Calculated properties

According to PET-MAD-S 1.6 (machine-learned potential), Sn<sub>3</sub>HfS<sub>8</sub> (#65) (pressurized to 1.5 GPa) has a volume of 22.3 Å³/atom. At the r²SCAN level, hexagonal NiAgO<sub>2</sub> (#194) (constrained to the AuNiO<sub>2</sub> lattice) shows a magnetic moment of 0.25 Bohr magnetons per atom. At the GGA-PBE level, Nb2SiN (P4/mmm) shows an elastic Debye temperature θ<sub>D</sub> of 515.4 K. Experimentally, InNaS2 (R-3m) has a band gap of 2.3 eV. According to GGA-PBEsol, InNaS<sub>2</sub> (#166) has a calculated band-gap energy of 1.79 eV. According to LDA, PVSe<sub>4</sub> (#187) has a magnetic moment of 0.00 Bohr magnetons per atom. When unstrained TiBaO3 (P4mm) is measured, the smallest direct gap is 3.05 eV (298 K, optical absorption). At the PBE0 level, tetragonal perovskite TiBaO<sub>3</sub> (biaxially strained by +1% in the (100) plane, cell otherwise fixed) shows a calculated lowest direct bandgap of 4.542 eV. At the MACE-MPA-0 (machine-learned potential) level, FeMnB<sub>8</sub> (#10) (+0.75% shear deformation between [100] and [010]) shows an E(ε) − E(0) of 0.256 meV atom⁻¹ and a stress in shear of 1.535 GPa. According to GGA-PBEsol, Ta<sub>2</sub>AgLaO<sub>7</sub> (#119) (-2% [110] uniaxial strain) has a strain averaged over the two transverse directions of 0.755 %. According to GGA-PBEsol, Ni<sub>2</sub>Pt<sub>4</sub>Ge<sub>3</sub> (#38) (+1% [001] uniaxial strain) has a volume of 14.3 Å³/atom. According to PBE+D3(BJ), Mg<sub>3</sub>Se<sub>2</sub>S (#36) ((010) biaxial strain, ε = +0.5%) has a directionally averaged hole effective mass (harmonic mean) of 0.591 m_e. According to LDA, CdZnHg<sub>3</sub>SeTe<sub>4</sub> (#8) ((010) biaxial strain, ε = +2.4%) has a calculated band-gap energy of 0.00 eV. At the PET-OMAD-S+D3(BJ) (machine-learned potential) level, Ga4NPAs2 (Ama2) shows a volume of 18.1 Å³/atom. According to r²SCAN, a sheet of In<sub>2</sub>SeS (in-plane strain: +1%, biaxial) (remark: doubtful) has a conduction band minimum below the vacuum level of 4.49 eV. Experiment gives FeSe2 (Pnnm) a bulk modulus of 121.6 GPa (marcasite type (ferroselite), single crystal, 298 K, second-order Birch-Murnaghan fit to 46 GPa, X-ray diffraction under pressure). According to PET-OMat-S+D3(BJ) (machine-learned potential), marcasite-type FeSe2 (Pnnm) has a K<sub>0</sub> of 139 GPa. At the GGA-PBE level, a sheet of MoSeTe shows a mean 2D Young's modulus of 96.73 N/m. When Ni2Si (P63/mmc) is measured, the volume is 10.22 Å³/atom (diffraction). At the LDA level, hexagonal Ni<sub>2</sub>Si shows a volume of 10.4 Å³/atom.